DFT results

Formula	Space group	Case	experiment	Method	Remark	Result
Cd2Rb2S4Sr	#12	+2% (001) biaxial strain	-	r²SCAN	-	static relative permittivity 10.4
NaIO3	R3m	-	NaIO3 (Pna21): volume = 14.94 Å³/atom (diffraction)	SevenNet-0+D3(BJ) (machine-learned potential)	-	average volume per atom 16.9 Å³ per atom
AgCl6Na2Y	#146	-	-	GGA-PBEsol	-	VRH shear modulus G 7.38 GPa; E_Hill 20.38 GPa; c11 39.96 GPa; c12 25.34 GPa; c13 22.61 GPa
YAl2	P6/mmm	+2% biaxial strain in the (0001) plane	-	DFT-LDA	-	DOS within ~0.2 eV of EF 0.399 states/eV per atom; Fermi-surface average of vF 5.695 10⁵ m/s; mean biaxial stress (tension positive) 3.041 GPa
PdSn2	#225	-	-	PET-OMAD-S (machine-learned potential)	-	lowest optical-branch frequency at the BZ center (negative for an imaginary mode) 129.7 cm⁻¹
davemaoite (CaO3Si)	#221	+2% [001] uniaxial strain, lateral dimensions fixed	unstrained CaO3Si (wollastonite, P-1): static permittivity = 6 (at 10 kHz)	GGA-PBEsol	-	static relative permittivity 24.2
AlLuS6Y2	#146	at the lattice parameters of Y2ScAlS6	-	DD-r2SCANH	-	calculated lowest direct bandgap 3.896 eV
Pt2Cu	I4/mmm	-	-	GGA-PBEsol	-	electrical resistivity at 300 K 10.3 μΩ cm
Ga5RhZr3	#189	-	-	LAK	doubtful: it includes the strain energy of another functional's geometry	ΔEf -0.72 eV atom⁻¹
A15 IrV3	-	under uniaxial strain of -1.5% in the [001] direction	unstrained IrV3 (A15, Pm-3n): band gap = 0 eV (a metal, no gap)	HSE	-	calculated energy gap 0.00 eV
Cd5S4Se2Zn	#156	-	-	PET-OMAD-S+D3(BJ) (machine-learned potential)	without LO-TO splitting	maximum zone-center phonon frequency (no LO-TO splitting) 326 cm⁻¹
Cu2MgO5Zn2	#160	at the lattice parameters of MgCd2Zn2O5	-	r²SCAN	-	lowest optical-branch frequency at the BZ center (negative for an imaginary mode) 59.25 cm⁻¹